Benchmark for Y3ReB7 (Cmcm)

Volume
- lab: 11.86 Å³/atom (diffraction)
- lab: 11.98 Å³/atom (diffraction)
- calculated, PET-OMat-S (machine-learned potential): 11.87 Å³/atom
- calculated, DFT (PBEsol): 11.61 Å³/atom
- calculated, CHGNet 0.3.0 (machine-learned potential): 11.9 Å³/atom
- calculated, r2SCAN+rVV10: 11.84 Å³/atom
- calculated, r2SCAN meta-GGA: 11.9 Å³/atom